Simulation summary

Cd₃Cr₉S₁₆ [P4̄m2] was studied in DFT (r2SCAN), where its largest atomic moment equals 3.25 μB, its magnetisation equals 0.61 T and its lead of parallel spins over the best other order equals 9.9 meV per magnetic atom.
Within GW (G0W0 from r2SCAN), K₃SrV₃O₃H₉F₂₃ [P3] (start: r²SCAN) is found to have a theoretical band gap of 8.18 eV.
Within r2SCAN+U, NiW₂O₆ [Pbcn] is found to have a largest atomic moment of 1.69 μB, a magnetisation of 0.00 T and a lead of parallel spins over the best other order of -22 meV per magnetic atom.
Ta4MnC3 [P63/mmc] was studied in DFT (r2SCAN), where its largest atomic moment equals 4.11 μB, its magnetisation equals 0.00 T, its size of the spin polarisation at Fermi level equals 0.00 % and its lead of parallel spins over the best other order equals -94 meV per magnetic atom.
Within DFT (r2SCAN), Co₃SnSi [P4/nmm] is found to have a volume of 13.7 Å³/atom.
Within DFT (r2SCAN), ReMn [Pmc2₁] is found to have a formation energy of 0.02 eV/atom.
Within DFT (r2SCAN), Zr₃Cd₂B₄ [R3̄m] is found to have a volume of 14.2 Å³/atom.
Within DFT (r2SCAN), the (100) surface of Ti2P [Pnnm] is found to have a surface energy of 2.10 J/m2.
Within DFT (r2SCAN), SrMo2O5 [Cm] is found to have a largest atomic moment of 0.63 μB, a magnetisation of 0.00 T and a size of the spin polarisation at Fermi level of 0.00 %.
Within hybrid DFT (HSE06), CO2-III [Cmce] is found to have a theoretical band gap of 8.28 eV.
Within r2SCAN+U, Fe₂AlVO₆ [R3] is found to have a largest atomic moment of 3.93 μB, a magnetisation of 0.24 T and a lead of parallel spins over the best other order of -162 meV per magnetic atom.
Within DFT (r2SCAN), Ga₃ZrO₆ [R3̄m] is found to have a theoretical band gap of 0.00 eV.
Within DFT (r2SCAN), HgCl [I4/mmm] is found to have a bulk modulus of 20 GPa. Experimentally, it has a bulk modulus of 20.83 GPa (tetragonal, 298 K, adiabatic, Hill average of single-crystal constants, Brillouin scattering elastic constants).
SbAs [R3̄m] was studied in DFT (r2SCAN), where its formation energy equals 0.02 eV/atom.
Ag₄ZnS₃ [Pm] was studied in r2SCAN+rVV10, where its density equals 6.24 g/cm³, its energy above competing phases equals 35 meV/atom and its cohesive energy equals 3.24 eV/atom.
Within hybrid DFT (HSE06), FeO [P42/mmc] is found to have a volume of 12.1 Å³/atom. Experiment gives FeO (R-3m) a volume of 10.07 Å³/atom (8 K, diffraction).